First-principles data

Task: estimate the r2SCAN meta-GGA result for La1 Ru3 Th2 (space group Pmmn).
Answer: E_f -0.40 eV atom⁻¹

Task: estimate the a learned potential, on slabs that it relaxed and DFT didn't result for As2 Cu6 K1 Ni2 Si6 Sm3 (space group P4̄m2).
Answer: weighted surface energy ⟨γ⟩ from the Wulff construction (slabs optimised with an ML potential, not with DFT) 0.97 J/m2, area fraction of the dominant facet family in the Wulff shape (MLIP-relaxed slabs, no DFT relaxation) 54 %, equilibrium crystal shape (ECS) flatness (slabs relaxed by ML potential, not DFT) 2.59, elongation of the Wulff construction from slabs optimized with a machine learning interatomic potential but not with DFT 1 and ECS sphericity from MLFF-relaxed slabs without DFT relaxation 0.80

Task: estimate the r²SCAN+rVV10 result for GdBi31O16Se32 (space group P1).
Answer: E_f -0.80 eV atom⁻¹

Q: What does r2SCAN meta-GGA give for the Ni12 Ti1 Zn3(111) surface (space group Im3̄m) (remark: on (111), next to Ni and Ti)?
A: The energy barrier for dissociating gaseous N₂ on the surface (r²SCAN) is 0.68 eV, the energy barrier for N₂ dissociation from the molecularly adsorbed state (r²SCAN) is 1.53 eV, the r2SCAN saddle-point energy for N₂ dissociation is 0.68 eV and the r²SCAN co-adsorption energy of adjacent N₂ fragments is -0.78 eV.

Q: What does r2SCAN meta-GGA give for Al1 Ge2 Mg1 Rb2 (space group P4̄m2)?
A: The mean atomic volume is 29.0 A^3/atom.

Q: What does r2SCAN meta-GGA give for Ba1 O6 V2 W1 (space group Amm2)?
A: The calculated density is 6.58 g/cc and the cohesive energy Ec is 6.30 eV atom⁻¹.

Task: estimate the r²SCAN+rVV10 result for Ba1 Ga1 (space group Cmcm).
Answer: mean atomic volume 34.1 A^3/atom

Q: What does HSE06 hybrid DFT give for F2 Na1 (space group Pnnm) (remark: the magnetic order is undecided)?
A: The largest site-resolved magnetic moment is 0.48 μB, the μ_0M_s is 0.28 T and the min(E_non-FM) − EFM is 1 meV per magnetic atom.

Task: estimate the r2SCAN meta-GGA result for Ti47VCoGe47 (space group Pm) (remark: the magnetic order is undecided).
Answer: total magnetic moment per atom 0.02 μB/atom

Task: estimate the r2SCAN meta-GGA result for Al1 Be1 Hf11 Ti35 (space group Pm).
Answer: K0 114 GPa

Q: What does HSE06 hybrid DFT give for SrPdF6 (space group R-3)?
A: The calculated Eg^dir is 4.56 eV and the calculated band gap with SOC is 4.48 eV.

Q: What does HSE06 hybrid DFT give for Ca1 O4 U1 (space group R3̄m)?
A: The mean atomic volume is 12.6 A^3/atom.

In experiments on NiSi (Pnma), the work function is 4.82 eV.
Q: What does DFT (PBEsol) give for the (011) surface of MnP-type NiSi (space group Pnma) (no spin)?
A: The work function Φ is 4.74 eV.

Q: What does r2SCAN meta-GGA give for the Ga23 Ir1 O48 Sn6(102̄) surface (space group P1)?
A: The surface energy per unit area is 0.86 J/m2.

In the lab, F6 Sn1 Zn1 (R-3) shows a volume of 13.55 Å³/atom (diffraction).
Task: estimate the r2SCAN meta-GGA result for F6 Sn1 Zn1 (space group R3̄).
Answer: mean atomic volume 13.3 A^3/atom

Q: What does r²SCAN+rVV10 give for Sr2NiO3 (space group Immm)?
A: The mean atomic volume is 13.9 A^3/atom.